DFT results

LaLuTi2O6 (I-42m, no. 121)
functional: SevenNet-0 (machine-learned potential)
lowest optical phonon at the zone centre (negative if imaginary): -172.0 cm⁻¹

GeSi4C5 (P3m1, no. 156)
functional: optB88-vdW
hole mass (harmonic mean over directions): 0.564 m_e

MgGeO2 (P4/nmm, no. 129)
functional: vdW-DF-cx
mean electron effective mass: 0.45 electron masses

NbVN2 (Pmma)
functional: MACE-MPA-0 (machine-learned potential)
bulk modulus: 290 GPa

Hf3GeO8 (Cmmm, no. 65), at 12 GPa
functional: PBEsol
volume: 9.8 Å³ per atom

BAs (P6_3/mmc, no. 194)
functional: rev-vdW-DF2
remark: doubtful
elastic constant C44: 7.72 GPa
Poisson's ratio (Hill average): 0.224
observed: BAs (cubic, F-43m): Poisson's ratio = 0.22

Al4AsN3 (P-43m, no. 215)
functional: PBE
density: 3.505 g/cm³
mean distance to the nearest neighbour: 2.026 Å
lattice constant a: 4.740 Å
mean distance from the N site to its 4 nearest neighbours: 1.992 Å

ScGaN2 (P3m1, no. 156)
functional: LDA
mean electronic relative permittivity: 6.605

NiCoPt6 (P4mm, no. 99)
functional: PBEsol
remark: not the ground state
formation energy: -0.06 eV per atom

AlW (Cmmm, no. 65)
functional: MACE-MPA-0 (machine-learned potential)
volume: 15.3 Å³ per atom

Ge3Si3N8 (C2, no. 5), -1.2% uniaxial strain along [001]
functional: PBE
mean electron effective mass: 0.42 electron masses

Mo2Se3Te (P3m1, no. 156), -2.4% uniaxial strain along [11-20]
functional: HSE06
computed smallest direct gap: 1.651 eV
observed: Mo2Se3Te (alloy, P63/mmc): optical gap = 1.42 eV (1 layer, photoluminescence peak)

CdInAlO4 (R3m, no. 160), +2% uniaxial strain along [0001]
functional: PET-OMAD-S (machine-learned potential)
volume: 12.3 Å³ per atom

SrNiV3O8 (R-3m, no. 166)
functional: PBE+U
lattice constant a: 5.914 Å
lattice constant c: 18.30 Å

Ga4Te3Se (P-3m1, no. 164), P-3m1 order with 0% unlike pairs
functional: PET-MAD-S 1.6+D3(BJ) (machine-learned potential)
formation energy: -0.48 eV per atom

Ru2PtNi (P4/mmm, no. 123), -2.4% uniaxial strain along [100]
functional: PBE
volume: 13.6 Å³ per atom